First-principles data

DD-r2SCANH gives Mg2CdHgTe4 [P3m1] (-1% biaxial strain in the (0001) plane) a calculated energy band gap of 1.5 eV.
DFT-r2SCAN gives SrYPt2Zn2 [P-3m1] a unit cell dimension a of 4.399 Å, a c lattice constant of 7.789 Å, a crystal density of 8.870 g/cm³ and an average nearest-neighbor distance ⟨d$_{NN}$⟩ of 2.756 Å.
HISS+SOC predicts that rhombohedral antimony tritelluride (applied [1-100]–[11-20] shear of +3.6%) (remark: doubtful: the gap is so narrow that the bands may be crossed or inverted) has a calculated energy band gap of 0.0 eV. When unstrained Sb2Te3 (rhombohedral tetradymite-type, R-3m) is measured, the band gap is 0.26 eV (4.2 K, tunnelling spectroscopy).
DFT-r2SCAN predicts that BeMg$_{3}$Se$_{4}$ [I-42m, no. 121] (remark: without LO-TO splitting) has a highest Γ-point phonon frequency of 451 cm⁻¹.
DFT-HSE06 gives mercury difluoride [Pnma, no. 62] (uniaxially strained by +2% along [100]) (remark: without LO-TO splitting) a highest Γ-point phonon frequency of 370 cm⁻¹.
SG4 gives GeSi$_{8}$C [R3m, no. 160] (4 GPa) a density of states N(E) averaged over approximately E$_{F}$ ± 0.2 eV of 0.103 states/eV per atom.
PET-OMat-S (machine-learned potential) gives L21 TaFe$_{2}$Al (+0.8% (110) biaxial strain) a mean atomic volume of 13 A^3/atom.
r2SCAN-L predicts that Sr$_{2}$AgZn [Fm-3m, no. 225] has a density of states N(E) averaged over approximately E$_{F}$ ± 0.2 eV of 0.866 states/eV per atom and an average electron speed at the Fermi level of 5.028 10⁵ m/s.
DFT-r2SCAN predicts that Au7Zn [Fm-3m] has a unit cell dimension a of 8.187 Å, a crystal density of 17.48 g/cm³ and an average nearest-neighbor distance ⟨d$_{NN}$⟩ of 2.894 Å.
DFT-r2SCAN gives Ba$_{4}$PI$_{4}$Br [C2/m, no. 12] (remark: without LO-TO splitting) a highest Γ-point phonon frequency of 197 cm⁻¹.
PBEsol+DMFT gives Pd3Al [Pm-3m] a long-time d-shell moment in the paramagnet (maximum over sites) of 0.043 Bohr magnetons, a max. d-shell μ$_{inst}$ of 0.697 Bohr magnetons and a QP mass enhancement of 1.065.
DFT-PBEsol gives Nb$_{2}$MoCo [P4/mmm, no. 123] (uniaxially strained by +2.4% along [001]) a total magnetic moment per atom of 0.2 μB/atom.
BLYP gives HfVW [P4/nmm, no. 129] a density of states N(E) averaged over approximately E$_{F}$ ± 0.2 eV of 1.271 states/eV per atom.
PET-OMat-S (machine-learned potential) gives MoNiSn [P6$_{3}$/mmc, no. 194] a wavenumber of the lowest-lying optical phonon at the Brillouin zone centre (negative if imaginary) of 67.76 cm⁻¹.
HSE12 gives Zr$_{3}$V$_{3}$C$_{5}$N [P4/mmm, no. 123] (remark: doubtful) a mean atomic volume of 11 A^3/atom.
DFT-PBEsol gives Rb$_{2}$AuI [R-3m, no. 166] a formation enthalpy of -0.8 eV/atom.
rSCAN gives Ga4Al3Sb7 [R3m] a calculated minimum vertical band gap of 0.702 eV.
PBEsol on HSE06 bands + spin-orbit coupling predicts that α-NaFeO2-type SrHfN$_{2}$ [R-3m, no. 166] (-2% (0001) biaxial strain) has an electron mobility averaged over all directions at room temperature of 438.6 cm²/Vs, a mean μ$_{e}$ in the strained plane at room temperature of 449.3 cm²/Vs, a μ$_{n}$ (300 K, normal to strain plane) of 417.2 cm²/Vs, a p-type carrier mobility at room temperature (orientational average) of 186.8 cm²/Vs, a hole mobility at room temperature averaged over directions in the strained plane of 231.1 cm²/Vs and a hole drift mobility perpendicular to the plane of strain (T = 300 K) of 98.24 cm²/Vs.
DFT-HSE06 gives ZnIn$_{2}$SnN$_{4}$ [I-4, no. 82] (applied [100]–[001] shear of +2.25%) a calculated energy band gap of 0.8 eV.
HSEsol predicts that ZnYPd2 [P4/mmm] has a mean atomic volume of 17 A^3/atom.
PBEsol+D3(BJ) predicts that LaCuO2 [P63/mmc] has a formation enthalpy of -2.3 eV/atom.
SevenNet-0 (machine-learned potential) predicts that TiCrC$_{2}$ [R3m, no. 160] has a bulk modulus B$_{0}$ of 259 GPa.
DFT-r2SCAN gives ordered NiGe$_{0.5}$Si$_{0.5}$ [Pmc2$_{1}$, no. 26] an electron-phonon coupling constant λ of 0.234 and an average distance an electron travels between collisions at room temperature of 13.05 nm.
rSCAN predicts that NbTa$_{5}$C$_{6}$ [P-3m1, no. 164] has a density of states N(E) averaged over approximately E$_{F}$ ± 0.4 eV of 0.311 states/eV per atom.